We ran OFR2 on Y4RuNi3 (space group P4/mmm) and found that its density of states within about 0.4 eV of the Fermi level is 0.584 states/eV per atom.
We ran DFT-r2SCAN on Lu6O12Ta (space group R-3) (lattice parameters set to Sc6TaO12 values) and found that its density of states within about 0.4 eV of the Fermi level is 0.403 states/eV per atom.
We ran rMS-RPBEl on VN (vanadium(III) nitride) (space group I4/mmm) and found that its density of states within about 0.4 eV of the Fermi level is 0.827 states/eV per atom.
When PtSn2Te8W (space group P3m1) is calculated with r²SCAN+rVV10, the density of states within about 0.4 eV of the Fermi level is 0.565 states/eV per atom.
When Pb4GeSi7 (space group P3m1) (at 8 GPa) is calculated with DFT-r2SCAN, the density of states within about 0.4 eV of the Fermi level is 0.253 states/eV per atom.
We ran DFT-PBEsol on L10 FePd (space group P4/mmm) (remark: not the ground state) and found that its density of states within about 0.4 eV of the Fermi level is 1.268 states/eV per atom, its largest spin moment on one atom is 2.875 μB, its magnetocrystalline anisotropy (positive for an easy axis) is 0.028 meV/atom, its magnetocrystalline anisotropy per volume (positive for an easy axis) is 0.347 MJ/m³ and its orbital moment of the most magnetic element is 0.111 μB. As measured, it has an ordered moment of 3.01 μB (for Fe, extrapolated from room temperature to 0 K, by neutron diffraction) and a magnetic anisotropy constant of 1.8 MJ/m³.
When Ca3PdPt2Sr (space group R-3m) (R-3m ordered phase, 25% dissimilar pairs) is calculated with HISS, the density of states within about 0.4 eV of the Fermi level is 0.271 states/eV per atom.
We ran v2-sregTM on Sr5Mn5O13 (space group P4/m) (remark: not the ground state) and found that its density of states within about 0.4 eV of the Fermi level is 0.080 states/eV per atom, its spin polarisation near the Fermi level is 97.34 % and its largest spin moment on one atom is 3.490 μB.
We ran optB88-vdW on S8TaW3 (space group Imm2) (at p = 3 GPa) and found that its density of states within about 0.4 eV of the Fermi level is 0.247 states/eV per atom.
We ran DFT-r2SCAN on Ga6AlAsSb6 (space group R3m) (+2% biaxial strain in the (0001) plane, other dimensions held) and found that its density of states within about 0.4 eV of the Fermi level is 0.054 states/eV per atom, its energy relative to the unstrained cell is 8.934 meV/atom and its mean in-plane stress, positive in tension is 2.516 GPa.
We ran DFT-HSE06 on Ni3Pd6Sn2Bi (space group P3m1) and found that its density of states within about 0.4 eV of the Fermi level is 0.398 states/eV per atom.
We ran DFT-HSE06 on FeGe2 (iron digermanide) (space group P4/mmm) (AFM, alternating (100) planes) and found that its density of states within about 0.4 eV of the Fermi level is 0.271 states/eV per atom and its largest spin moment on one atom is 1.861 μB. In experiments on FeGe2 (tetragonal Al2Cu type, I4/mcm), the ordered moment is 1.2 μB (for Fe).